{"compound": "ordered MgS0.5Se0.5", "space_group": "R-3m", "method": "PET-OMat-S (machine-learned potential)", "mean phonon thermal conductivity κ_ph at a temperature of 300 K [W/mK]": 4.630, "phonon thermal conductivity κ_ph in the plane normal to c at room temperature [W/mK]": 4.518, "κ_L,c(300 K) [W/mK]": 4.855, "average lattice thermal conductivity of the isotopically pure crystal at room temperature [W/mK]": 4.734}
{"compound": "CsInO2", "space_group": "R3m", "method": "r²SCAN", "remark": "doubtful: two programs disagree under PBEsol", "mean phonon thermal conductivity κ_ph at a temperature of 300 K [W/mK]": 6.970, "κ_L,c(300 K) [W/mK]": 4.710, "average lattice thermal conductivity of the isotopically pure crystal at room temperature [W/mK]": 6.972}
{"compound": "AlGaN2", "space_group": "P3m1", "system": "2 + 2 superlattice", "method": "r²SCAN", "mean phonon thermal conductivity κ_ph at a temperature of 300 K [W/mK]": 145.5, "phonon thermal conductivity κ_ph in the plane normal to c at room temperature [W/mK]": 175.1, "κ_L,c(300 K) [W/mK]": 86.29, "average lattice thermal conductivity of the isotopically pure crystal at room temperature [W/mK]": 156.4}
{"compound": "PbSiS4", "space_group": "I-4", "method": "r²SCAN", "remark": "doubtful: two programs disagree under PBEsol", "mean phonon thermal conductivity κ_ph at a temperature of 300 K [W/mK]": 3.585, "phonon thermal conductivity κ_ph in the plane normal to c at room temperature [W/mK]": 3.151, "average lattice thermal conductivity of the isotopically pure crystal at room temperature [W/mK]": 3.599}
{"compound": "AlB2PAs2", "space_group": "Imm2", "system": "at 15 GPa", "method": "PET-MAD-S 1.6 (machine-learned potential)", "mean phonon thermal conductivity κ_ph at a temperature of 300 K [W/mK]": 128.2, "average lattice thermal conductivity of the isotopically pure crystal at room temperature [W/mK]": 129.2}
{"compound": "ZnTe", "system": "(111) plane strained biaxially by +2.25%", "method": "r²SCAN", "mean phonon thermal conductivity κ_ph at a temperature of 300 K [W/mK]": 12.53, "phonon thermal conductivity κ_ph in the plane normal to c at room temperature [W/mK]": 12.04, "κ_L,c(300 K) [W/mK]": 13.51, "average lattice thermal conductivity of the isotopically pure crystal at room temperature [W/mK]": 13.10, "experiment": "unstrained ZnTe (F-43m): thermal conductivity = 13.21 W/(m K) (295 K, photopyroelectric diffusivity and effusivity), thermal conductivity = 18 W/(m K) (300 K); unstrained ZnTe (cubic, F-43m): thermal conductivity = 0.18 W/(cm K) (300 K)"}
{"compound": "Mg3Zn2O5", "space_group": "R-3m", "method": "r²SCAN", "mean phonon thermal conductivity κ_ph at a temperature of 300 K [W/mK]": 10.87, "phonon thermal conductivity κ_ph in the plane normal to c at room temperature [W/mK]": 12.75, "κ_L,c(300 K) [W/mK]": 7.102, "average lattice thermal conductivity of the isotopically pure crystal at room temperature [W/mK]": 11.20}
{"compound": "ferroelectric LiNbO3", "system": "at 3 GPa", "method": "r²SCAN", "mean phonon thermal conductivity κ_ph at a temperature of 300 K [W/mK]": 5.911, "phonon thermal conductivity κ_ph in the plane normal to c at room temperature [W/mK]": 5.374, "κ_L,c(300 K) [W/mK]": 6.985, "average lattice thermal conductivity of the isotopically pure crystal at room temperature [W/mK]": 5.927, "experiment": "LiNbO3 (R3c) at ambient pressure: thermal conductivity = 4.6 W/(m K), thermal conductivity = 4.5 W/(m K) (single crystal, in the basal plane, 300 K), thermal conductivity = 4.4 W/(m K) (single crystal, along c, 300 K)"}
{"compound": "ordered In0.25Al0.75Sb", "space_group": "Amm2", "method": "PET-OMat-S (machine-learned potential)", "mean phonon thermal conductivity κ_ph at a temperature of 300 K [W/mK]": 15.06, "average lattice thermal conductivity of the isotopically pure crystal at room temperature [W/mK]": 15.23}
{"compound": "Au2SnS2Se", "space_group": "Cmc21", "method": "r²SCAN", "remark": "doubtful: the result may have an error that comes from the set-up or the analysis", "mean phonon thermal conductivity κ_ph at a temperature of 300 K [W/mK]": 0.811, "average lattice thermal conductivity of the isotopically pure crystal at room temperature [W/mK]": 0.815}
{"compound": "GeC", "space_group": "R-3m", "system": "(0001) plane strained biaxially by -1.5%", "method": "PET-OMat-S (machine-learned potential)", "mean phonon thermal conductivity κ_ph at a temperature of 300 K [W/mK]": 160.7, "phonon thermal conductivity κ_ph in the plane normal to c at room temperature [W/mK]": 179.7, "κ_L,c(300 K) [W/mK]": 122.5, "average lattice thermal conductivity of the isotopically pure crystal at room temperature [W/mK]": 260.7}
{"compound": "PNO", "space_group": "Cc", "system": "(001) plane strained biaxially by +1.5%", "method": "PET-OMAD-S (machine-learned potential)", "mean phonon thermal conductivity κ_ph at a temperature of 300 K [W/mK]": 33.92, "average lattice thermal conductivity of the isotopically pure crystal at room temperature [W/mK]": 33.95}
{"compound": "MgCd2O3", "space_group": "P3m1", "method": "PET-OMAD-S (machine-learned potential)", "mean phonon thermal conductivity κ_ph at a temperature of 300 K [W/mK]": 11.05, "phonon thermal conductivity κ_ph in the plane normal to c at room temperature [W/mK]": 13.21, "κ_L,c(300 K) [W/mK]": 6.735, "average lattice thermal conductivity of the isotopically pure crystal at room temperature [W/mK]": 11.52}
{"compound": "B4As3P", "space_group": "P-43m", "method": "PET-OMat-S (machine-learned potential)", "mean phonon thermal conductivity κ_ph at a temperature of 300 K [W/mK]": 303.2, "average lattice thermal conductivity of the isotopically pure crystal at room temperature [W/mK]": 318.5}
{"compound": "MgZn2S2Te", "space_group": "Imm2", "system": "-2.4% uniaxial strain along [100]", "method": "PET-OMAD-S (machine-learned potential)", "mean phonon thermal conductivity κ_ph at a temperature of 300 K [W/mK]": 8.692, "average lattice thermal conductivity of the isotopically pure crystal at room temperature [W/mK]": 9.041}
{"compound": "Al4As3Sb", "space_group": "Pmm2", "system": "at 6 GPa", "method": "PET-OMAD-S+D3(BJ) (machine-learned potential)", "mean phonon thermal conductivity κ_ph at a temperature of 300 K [W/mK]": 17.56, "average lattice thermal conductivity of the isotopically pure crystal at room temperature [W/mK]": 17.66}
{"compound": "wurtzite BAs", "space_group": "P63mc", "method": "r²SCAN", "mean phonon thermal conductivity κ_ph at a temperature of 300 K [W/mK]": 1070, "phonon thermal conductivity κ_ph in the plane normal to c at room temperature [W/mK]": 1155, "κ_L,c(300 K) [W/mK]": 900.1, "average lattice thermal conductivity of the isotopically pure crystal at room temperature [W/mK]": 1234, "experiment": "BAs (F-43m): thermal conductivity = 1320 W/(m K) (295 K), thermal conductivity = 1500 W/(m K) (295 K, nanosecond TDTR); BAs (zincblende, F-43m): thermal conductivity = 1260 W/(m K) (single crystal, 298 K, isotopically pure 10B, highest of many spots, time-domain thermoreflectance)"}
{"compound": "MgSe", "space_group": "P42/mnm", "method": "PET-MAD-S 1.6 (machine-learned potential)", "mean phonon thermal conductivity κ_ph at a temperature of 300 K [W/mK]": 9.537, "phonon thermal conductivity κ_ph in the plane normal to c at room temperature [W/mK]": 8.476, "κ_L,c(300 K) [W/mK]": 11.66, "average lattice thermal conductivity of the isotopically pure crystal at room temperature [W/mK]": 9.984}
{"compound": "AlBAs2", "space_group": "P-4m2", "system": "-3% biaxial strain in the (100) plane", "method": "PET-OMAD-S (machine-learned potential)", "mean phonon thermal conductivity κ_ph at a temperature of 300 K [W/mK]": 33.23, "phonon thermal conductivity κ_ph in the plane normal to c at room temperature [W/mK]": 42.16, "κ_L,c(300 K) [W/mK]": 15.36, "average lattice thermal conductivity of the isotopically pure crystal at room temperature [W/mK]": 33.73}
{"compound": "HgO", "space_group": "P3221", "method": "rev-vdW-DF2", "remark": "doubtful", "mean phonon thermal conductivity κ_ph at a temperature of 300 K [W/mK]": 1.422, "κ_L,c(300 K) [W/mK]": 1.844, "average lattice thermal conductivity of the isotopically pure crystal at room temperature [W/mK]": 1.426}
{"compound": "ScAl3N4", "space_group": "Amm2", "system": "at 10 GPa", "method": "PET-MAD-S 1.6 (machine-learned potential)", "mean phonon thermal conductivity κ_ph at a temperature of 300 K [W/mK]": 102.5, "average lattice thermal conductivity of the isotopically pure crystal at room temperature [W/mK]": 102.6}
{"compound": "ordered AlP0.8As0.2", "space_group": "I-4m2", "system": "-3.6% strain applied along the [100] axis", "method": "PET-OMAD-S (machine-learned potential)", "mean phonon thermal conductivity κ_ph at a temperature of 300 K [W/mK]": 38.56, "phonon thermal conductivity κ_ph in the plane normal to c at room temperature [W/mK]": 44.52, "average lattice thermal conductivity of the isotopically pure crystal at room temperature [W/mK]": 38.56}
{"compound": "Cd2HgS2Se", "space_group": "Imm2", "method": "r²SCAN", "remark": "doubtful: two programs disagree under PBEsol", "mean phonon thermal conductivity κ_ph at a temperature of 300 K [W/mK]": 1.700, "average lattice thermal conductivity of the isotopically pure crystal at room temperature [W/mK]": 1.714}
{"compound": "Mg5ZnO6", "space_group": "P-3m1", "system": "(0001) plane strained biaxially by +1.5%", "method": "PET-OMat-S (machine-learned potential)", "mean phonon thermal conductivity κ_ph at a temperature of 300 K [W/mK]": 8.990, "phonon thermal conductivity κ_ph in the plane normal to c at room temperature [W/mK]": 10.45, "κ_L,c(300 K) [W/mK]": 6.070, "average lattice thermal conductivity of the isotopically pure crystal at room temperature [W/mK]": 9.263}